First-principles data

SrLi4Sb2 (R-3m, No. 166)
functional: DFT-PBEsol
remark: without LO-TO splitting
top zone-centre optical mode: 391 cm⁻¹

Mn4Ce4Si3Ge (I4mm, No. 107)
functional: DFT-HSE06
mean atomic volume: 18.4 Å3/atom

Pb3S2Se (Immm, No. 71)
functional: PET-OMAD-S (machine-learned potential)
G_VRH: 24.07 GPa
Hill-averaged Young's modulus: 62.51 GPa
Voigt-Reuss-Hill Poisson ratio ν_VRH: 0.298
polycrystalline P-wave velocity: 3.246 km/s
transverse elastic wave velocity in the polycrystal: 1.740 km/s
elastic Debye temperature θ_D: 193.8 K

CaAgRbH4 (I4mm, No. 107)
functional: OFR2
remark: doubtful
hole eff. mass (directional harmonic avg.): 1.038 m_0

AgScSnO4 (I-4)
functional: DFT-r2SCAN
cell parameter a: 5.212 angstrom
unit cell dimension c: 9.248 angstrom
ρ: 4.436 g/cm^3
mean distance to the closest neighbouring atom: 2.016 angstrom

SrCaMgSe3 (C2/c)
functional: DFT-r2SCAN
mean atomic volume: 25.9 Å3/atom

FeSi-type RuSi (P213), +1.5% uniaxial strain along [001]
functional: DFT-r2SCAN
strain energy: 1.763 meV per atom
longitudinal stress in uniaxial tension (+) or compression (−): 2.845 GPa

PbGaNaO4 (I-4, No. 82)
functional: DFT-HSE06
mean atomic volume: 16.9 Å3/atom

Ni2RuW (I-4m2, No. 119)
functional: DFT-HSE06
remark: without LO-TO splitting
top zone-centre optical mode: 253 cm⁻¹

NbBaNO2 (P4mm, No. 99), using the SrNbNO2 cell parameters
functional: TPSSh
theoretical electronic band gap: 2.50 eV
expt.: unstrained NbBaNO2 (alloy, Pm-3m): band gap = 1.79 eV (diffuse reflectance)

ScYRb2S4 (P2/m, No. 10)
functional: DFT-PBEsol
hole eff. mass (directional harmonic avg.): 0.504 m_0
G_VRH: 30.34 GPa
Hill-averaged Young's modulus: 75.45 GPa
Voigt-Reuss-Hill Poisson ratio ν_VRH: 0.243
polycrystalline P-wave velocity: 4.987 km/s

Pd5Ru (P-62m, No. 189)
functional: DFT-HSE06
mean atomic volume: 14.6 Å3/atom

Nb2MgB6 (P6/mmm, No. 191)
functional: DFT-PBEsol
lowest q = 0 optical phonon frequency ν_opt (minus sign if imaginary): 243.6 cm⁻¹
ρ_ph(300 K) in the ab plane: 9.348 micro-ohm cm
phonon-limited electrical resistivity ρ_c at 300 K: 22.65 micro-ohm cm
λ_e-ph: 0.281
electronic mean free path ℓ at 300 K: 15.09 nm

AgZnCaBa (Amm2, No. 38)
functional: r2SCAN+SOC
average DOS within approximately ±0.2 eV of the Fermi level: 0.686 states/eV per atom
⟨v_F⟩: 4.153 10⁵ m/s

GaIn3As4 (P2/m)
functional: DFT-r2SCAN
remark: without LO-TO splitting
top zone-centre optical mode: 193 cm⁻¹

GaAlAg2S3Te (P1, No. 1)
functional: MACE-MPA-0 (machine-learned potential)
mean atomic volume: 24.2 Å3/atom